How well do first-principles methods describe MgPr4Co (F-43m)?

Lattice constant a
- measured: 13.995 Å (X-ray diffraction)
- calculated, DFT (PBE): 14.09 Å